DFT results

MoNb in P4/mmm, #123, at the lattice parameters of MoNi by PET-OMat-S (machine-learned potential) -> lowest Γ-point phonon frequency excluding acoustic modes (imaginary reported as negative) 234.3 cm-1
antifluorite magnesium plumbide by PBE+D3(BJ) -> lowest Γ-point phonon frequency excluding acoustic modes (imaginary reported as negative) 178.8 cm-1
NaNbS2 in P63/mmc, #194, (10-10) in-plane biaxial strain of -3% by PET-OMAD-S (machine-learned potential) -> lowest Γ-point phonon frequency excluding acoustic modes (imaginary reported as negative) 58.58 cm-1
WReO6 in P4/mmm, #123 by revPBE -> bulk modulus B_0 239 GPa
diphosphorus trioxide in Fd-3m, #227 by CHGNet 0.3.0+D3(BJ) (machine-learned potential) (remark: without LO-TO splitting) -> maximum zone-center phonon frequency (no LO-TO splitting) 623 cm-1
fcc iridium in Fm-3m, #225 by DFT (PBEsol) -> mean density of states in a window of roughly ±0.2 eV centred on E_F 0.889 states/eV per atom, mean Fermi velocity ⟨v_F⟩ 8.091 10⁵ m/s, G_Hill 244.0 GPa, VRH Young's modulus 605.2 GPa, single-crystal elastic constant C11 645.1 GPa, single-crystal elastic constant C12 259.2 GPa; vs experimental value: shear modulus = 209 GPa (polycrystal, 298 K), Young's modulus = 528 GPa, C11 = 580 GPa (fcc, 298 K), C12 = 242 GPa (single crystal, 300 K)
ZrTa2C3 in P-3m1, #164, under biaxial strain of +3.6% in the (0001) plane, other dimensions fixed by DFT (r2SCAN) -> ⟨d_NN⟩ 2.314 Å, shortest Zr nearest-neighbour distance 2.369 Å, longest Zr–neighbour distance in the first coordination sphere 2.389 Å
tungstic oxide in P4/nmm, #129, (100) in-plane biaxial strain of -0.5% by DFT (r2SCAN) -> E(ε) − E(0) 0.535 meV/atom, mean in-plane stress σ_∥ (positive = tensile) -1.240 GPa
ordered Cd0.5Zn0.5S in P-4m2, #115 by DFT (PBE) -> average electron effective mass 0.14 m_e
GaAl5P3As3 in P3m1, +1% biaxial strain in the (0001) plane by DFT (PBEsol) (remark: without LO-TO splitting) -> maximum zone-center phonon frequency (no LO-TO splitting) 450 cm-1
LaMn4Al8 in I4/mmm, #139, (001) in-plane biaxial strain of -0.75% by DFT (PBEsol) -> mean density of states in a window of roughly ±0.4 eV centred on E_F 0.714 states/eV per atom, near-E_F spin polarization -15.72 %, max. atomic spin moment m_s 2.130 Bohr magnetons, E(ε) − E(0) 1.575 meV/atom, mean in-plane stress σ_∥ (positive = tensile) -2.044 GPa
GeSc2Se2Te2 in Imm2, #44 by DFT (PBEsol) -> volume per atom 25 Å³ per atom
KAgO in F-43m, #216 by DFT (PBEsol) -> formation energy -0.4 eV/atom
WReS2Se2 in P3m1, #156 by DFT (LDA) -> total density of states (TDOS) at E_F 0.522 states/eV per atom
CdO in Fm-3m by PET-OMat-S (machine-learned potential) -> longitudinal sound velocity v_l (polycrystalline) 4.799 km/s, polycrystalline shear wave velocity 2.337 km/s, Debye temperature from elastic constants 326.8 K; vs experimental value: Debye temperature = 255 K (NaCl type, 298 K, diffraction, X-ray Debye-Waller factors)
FePt9 in P-6m2, #187 by DFT (PBE) -> net magnetization 0.4 Bohr magnetons per atom
GeBi4Te7 in P-3m1, #164, under uniaxial strain of -1.5% in the [0001] direction, other dimensions fixed by GFN1-xTB (tight binding) -> E(ε) − E(0) 1.884 meV/atom, axial stress under uniaxial loading (tensile positive) -1.509 GPa
CsNaSe in F-43m, #216 by MACE-MPA-0 (machine-learned potential) (remark: doubtful: the cell is unstable against strain in DFT) -> single-crystal elastic constant C11 21.11 GPa, single-crystal elastic constant C12 3.84 GPa, single-crystal elastic constant C44 -13.34 GPa
Zn3BN3 in P4/mmm, #123 by SevenNet-0 (machine-learned potential) -> volume per atom 11 Å³ per atom
Lu2ScNb in Pmm2, #25 by PET-OMat-S (machine-learned potential) -> volume per atom 25 Å³ per atom
Mn3Co3GaGe in P4mm, +1% uniaxial strain along [001] by DFT (PBEsol) -> lattice parameter a 3.795 Å, unit-cell parameter c 6.346 Å, density 8.792 g/cm³, ⟨d_NN⟩ 2.435 Å, shortest Co nearest-neighbour distance 2.417 Å, longest Co–neighbour distance in the first coordination sphere 2.686 Å
MgSnS2, sheet, +4% uniaxial strain along a shortest lattice vector by DFT (r2SCAN) (remark: doubtful) -> direction-averaged hole mass m_h (harmonic mean) 1.389 m_e
AuBiAsCl in R3m, #160 by DFT (PBEsol) -> formation energy -0.1 eV/atom
RuCoSi2 in P21, #4 by DFT (LDA) (remark: doubtful: it includes the strain energy of another functional's geometry) -> formation energy -0.7 eV/atom